Calculated properties

Formula & Space group & System & Theory & Remark & Result & measured \\
\hline
B2 RuAl & Pm-3m & - & r2SCAN meta-GGA & - & B0 222 GPa & bulk modulus = 208 GPa \\
MnCoGe & Pnma & (100) surface & r2SCAN meta-GGA & - & surface formation energy 1.56 J m-2 & - \\
Ba2Sr6AlV3O16 & P-1 & - & r2SCAN+U & - & formation enthalpy -3.03 eV atom⁻¹ & - \\
CaY7Ag2GeSi6As3 & Cm & V_Y^0, Y-rich limit & r2SCAN meta-GGA & - & E_form 4.62 eV & - \\
orthorhombic PdS2 & - & - & r2SCAN+rVV10 & - & formation enthalpy -0.34 eV atom⁻¹ & formation enthalpy = -18.7 kcal/mol (298 K) \\
ScZrRuCu & P4/nmm & He_i & r2SCAN meta-GGA & in a cell of 16 atoms & binding energy of a single interstitial He atom -2.88 eV; partial atomic volume of a single added He atom 8.1 Å³ & - \\
NaNbO3 & P-1 & - & HSE06 hybrid DFT & - & calculated lowest direct bandgap 5.16 eV & NaNbO3 (Pbcm): smallest direct gap = 4.45 eV (295 K, spectroscopic ellipsometry) \\
BaBi2O4 & C2/m & - & r2SCAN+rVV10 & - & modulus of rigidity 19 GPa; tensile modulus 46 GPa & - \\
CsSn2Br5(213) surface & I4/mcm & - & r2SCAN+rVV10 & - & surface formation energy 0.24 J m-2 & - \\
Y2MgAs2Te & P4/nmm & - & r2SCAN meta-GGA & - & atomic volume 25.2 A^3/atom & - \\
Ta4WC5 & I4/m & - & r2SCAN meta-GGA & - & volumetric mass density 14.67 g cm⁻³; energy relative to competing phases 91 meV per atom; crystal binding energy relative to isolated atoms 8.28 eV atom⁻¹; Fermi-level density of states 0.33 per eV per atom & - \\
VTeO4F & P21 & scheme: MBD-FI, parts: layers & HSE06+TS (on r2SCAN+rVV10's structures) & - & HSE06+TS exfoliation energy 28.3 meV/Å^2 & - \\
rock-salt LiBr & Fm-3m & - & r2SCAN+rVV10 & - & formation enthalpy -1.74 eV atom⁻¹ & formation enthalpy = -83.9 kcal/mol, or -1.82 eV/atom (NaCl type, 298 K) \\
BaPt2O4 & P-1 & no spin & r2SCAN meta-GGA & - & volumetric mass density 9.31 g cm⁻³; crystal binding energy relative to isolated atoms 4.88 eV atom⁻¹ & - \\
Pt3GeO8 & C2/m & - & r2SCAN meta-GGA & - & magnetic moment 0.00 μB per atom & - \\
MnSn & P6/mmm & - & r2SCAN meta-GGA & - & B0 63 GPa & - \\
GdN & Fm-3m & - & r2SCAN meta-GGA & - & formation enthalpy -1.78 eV atom⁻¹ & formation enthalpy = -331 kJ/mol (rock salt) \\
Be9Zn3As4Te6 & C222 & gap: HSE06, wavelength: 589, thickness: 500 & r2SCAN with independent particles and HSE06's gap & - & difference in optical absorption threshold between polarizations 0.44 eV; abs. coeff. (589 nm) 1.33 per μm; maximum theoretical power conversion efficiency (PCE) of a solar absorber layer 500 nm thick 16.3 %; IPA optical dielectric constant 8.49 & - \\
CsSc2Si2Te2(01-12) surface & P-3m1 & - & r2SCAN meta-GGA & - & E_vac − EF 3.08 eV & - \\
Sn2ClF5 & P1 & - & r2SCAN+rVV10 & - & formation enthalpy -2.39 eV atom⁻¹ & - \\
LiSrCaMg2AlN4 & C2/m & - & r2SCAN meta-GGA & - & calculated band gap 2.05 eV & - \\
MnFe3BTe2Cl2 & P3m1 & - & r2SCAN meta-GGA & - & B0 26 GPa & - \\
Zn3V2O8 & P4332 & (110) surface & r2SCAN meta-GGA & - & surface formation energy 0.83 J m-2 & - \\
Ni5Si3 & C2/c & - & r2SCAN meta-GGA & - & formation enthalpy -0.48 eV atom⁻¹ & - \\